DFT results

Formula, Space group, Case, Functional, Remark, Result, observed
SeMoO6, "P4/mmm, No. 123", at p = 7.5 GPa, LDA, -, atomic volume 12.8 A^3/atom, -
ZrSn3S8, R-3m, "-3% uniaxial strain along [0001], other dimensions held", RPBE, -, computed lowest direct bandgap 0.647 eV, -
Lu2InGaO6, "P-3m1, No. 164", -, WC, -, computed band gap 1.06 eV, -
YAu2Tl, "Fm-3m, No. 225", at p = 0.5 GPa, PET-OMat-S (machine-learned potential), -, atomic volume 22.2 A^3/atom, -
Sr2ZrTiO6, "I4/m, No. 87", under uniaxial strain of +1% in the [001] direction, HSE03, -, computed lowest direct bandgap 3.953 eV, -
MgGeO3, "C2/m, No. 12", "+1.5% strain along [100], no Poisson relaxation", PBE, doubtful, direction-averaged hole mass m_h (harmonic mean) 3.092 m0, -
ordered Mg0.6Zn0.4O, "R-3m, No. 166", at p = 4 GPa, LDA, -, direction-averaged hole mass m_h (harmonic mean) 1.157 m0, -
Cs2SiF6, Fm-3m, -, r2SCAN, without LO-TO splitting, maximum zone-center phonon frequency (no LO-TO splitting) 726 cm-1, "highest zone-centre phonon 723 cm⁻¹ (powder, infrared absorption in Nujol mull)"
Bi2MnFeO6, R3, -, PBEsol, -, formation energy from the elements -1.40 eV/atom, -
HfCoNi2Si4, "Pm, No. 6", -, PBEsol, -, atomic volume 12.8 A^3/atom, -
HfW2VN2, "P4mm, No. 99", -, r2SCAN, -, density of electronic states g(E) within roughly 0.2 eV on either side of the Fermi level 0.400 states/eV per atom, -
Ta2NbSi6, "C222, No. 21", +1.6% isotropic strain within the (001) plane, PET-OMAD-S (machine-learned potential), -, "total energy per atom referenced to zero strain 7.454 meV atom⁻¹; average in-plane normal stress (+ tensile, − compressive) 5.050 GPa", -
HfTa2NbN4, "P-6m2, No. 187", "P-6m2 ordering, 40% unlike pairs", MACE-MPA-0 (machine-learned potential), -, energy measured from that of the P3m1 ordering with an unlike-pair fraction of 20% -5.779 meV atom⁻¹, -
CdNi3O4, Pm-3m, -0.5% uniaxial strain along [111], LDA, doubtful, magnetic moment 0.00 μB per atom, -
Ga2O3, "Pbcn, No. 60", -, PBE, -, atomic volume 9.8 A^3/atom, "Ga2O3 (C2/m): volume 10.44 Å³/atom (273 K, diffraction)"
B2 LaZn, -, -3% isotropic strain within the (111) plane, PBE, -, atomic volume 25.5 A^3/atom, unstrained LaZn (Pm-3m): volume 26.37 Å³/atom (diffraction)